PBE predicts that the (11-20) facet of MgO2Zn (P3m1) (slab thickness = 8.2 Å) has an electron affinity of 3.67 eV.
HSE06@PBE gives the (11-20) surface of Mg2AsI (R3m) (11.0 Å film) an electron affinity of 3.43 eV.
LDA predicts that the (110) facet of 3C-gallium phosphide (slab thickness = 15.6 Å) has an electron affinity of 4.44 eV. Experimentally, the (110) surface of GaP (F-43m) has an electron affinity of 3.74 eV ((110) face, photoemission ionisation energy less the band gap).
PBE gives the (010) facet of HfZrO4 (HZO) (Cmmm) (slab thickness = 10.4 Å) an electron affinity of 4.05 eV.
PBE0@PBE predicts that a two-dimensional crystal of MoS3TeW (Pm) (1-layer slab) (remark: doubtful) has an electron affinity of 3.72 eV.
PBEsol gives the (11-20) surface of In4AlSb5 (R3m) (4.6 Å film) an electron affinity of 3.78 eV.
PBEsol+D3 predicts that the (11-20) facet of AlGaNP (P3m1) (slab thickness = 3.5 Å) has an electron affinity of 3.17 eV.
PBE predicts that the (0001) surface of alpha-quartz SiO2 (P3221) (9.2 Å film) has an electron affinity of 4.77 eV. In experiments on SiO2 (amorphous), the electron affinity is 0.9 eV (298 K).
HSE06 gives the (110) facet of B3 aluminum antimonide (slab thickness = 8.8 Å) an electron affinity of 3.93 eV. Measurements on it find an electron affinity of 3.65 eV (single crystal, (110) face, photoelectric threshold minus gap).
PBEsol gives the (0001) surface of Ga2Se3 (P6122) (12.8 Å film) an electron affinity of 4.76 eV.
vdW-DF predicts that the (11-20) facet of Cd2SeTe (R3m) (slab thickness = 4.5 Å) has an electron affinity of 3.65 eV.
TPSS gives the (110) facet of As2In3P (C2221) (slab thickness = 17.1 Å) an electron affinity of 3.90 eV.
PBE0@PBE predicts that the (11-20) surface of hexagonal La2O2S (P-3m1) (10.2 Å film) has an electron affinity of 0.87 eV.
PBE gives a two-dimensional crystal of Ga2STe (remark: doubtful) an electron affinity of 4.62 eV.
HSE06@PBE predicts that a thin (100)-oriented layer of Al2As3Ga (slab thickness ca. 10 Å, Miller indices {110} in the underlying cubic lattice, Sb substitution at the outermost As positions) has an electron affinity of 4.06 eV.
PW91 predicts that the (10-10) facet of bromellite (beryllium oxide) (slab thickness = 11.7 Å) has an electron affinity of 1.41 eV. When BeO (P63mc) is measured, the electron affinity is 1.5 eV.
LDA predicts that the (110) facet of BCa3N3 (P4/mmm) (slab thickness = 12.6 Å) has an electron affinity of 2.42 eV.
rev-vdW-DF2 predicts that a two-dimensional crystal of PdPtS2Se2 (Pc) (2-layer-thick film) has an electron affinity of 4.66 eV.
r2SCAN+D3(BJ) predicts that a sheet of WSeTe (P63mc) (2 layers) (remark: doubtful) has an electron affinity of 4.67 eV.
PBE gives the (11-20) surface of Cd2HgS2Te (P3m1) (8.6 Å film) an electron affinity of 4.12 eV.
r²SCAN gives the (010) facet of Al2Se3 (aluminum selenide) (Cc) (slab thickness = 6.7 Å) an electron affinity of 3.60 eV.
LDA predicts that the (110) facet of tetragonal silicon disulfide (I-42d) (slab thickness = 5.7 Å) has an electron affinity of 4.73 eV.
HSE06 predicts that a two-dimensional crystal of GeSSe (P3m1) (1-layer slab) (remark: doubtful) has an electron affinity of 5.67 eV.
PBE+D3(BJ) gives the (0001) facet of A-type lanthanum oxide (slab thickness = 12.4 Å) an electron affinity of 1.51 eV. Experimentally, La2O3 (P-3m1) has an electron affinity of 1.9 eV.
r2SCAN+rVV10 predicts that the (11-20) facet of CdHg4SeTe4 (R3m) (slab thickness = 9.1 Å) has an electron affinity of 4.25 eV.
PBE gives the (100) surface of GaAlO3 (Pmn21) (6.1 Å film) (remark: doubtful: the cells may differ in a second way, such as a distortion that only some of them made, so their differences needn't come from the stated change) an electron affinity of 4.05 eV.
PBEsol+D3 predicts that the (11-20) surface of Ga2NAs (R3m) (3.6 Å film) has an electron affinity of 3.25 eV.
r²SCAN predicts that a sheet of Ga6Te3Se2S (remark: doubtful) has an electron affinity of 4.11 eV.
PBEsol gives the (11-20) facet of AlInN2 (P3m1) (slab thickness = 5.0 Å) an electron affinity of 4.46 eV.
HSE06@PBE gives the (110) facet of GeSe2Sn (Cmc21) (slab thickness = 4.2 Å) an electron affinity of 3.98 eV.
HSE06@PBE gives the (110) facet of C-type lutetium pyrosilicate (slab thickness = 15.9 Å) an electron affinity of 2.14 eV.
LDA gives the (001) facet of rock-salt lead selenide (Fm-3m) (slab thickness = 15.5 Å) an electron affinity of 4.07 eV. Experiment gives PbSe (Fm-3m) an electron affinity of 4.2 eV.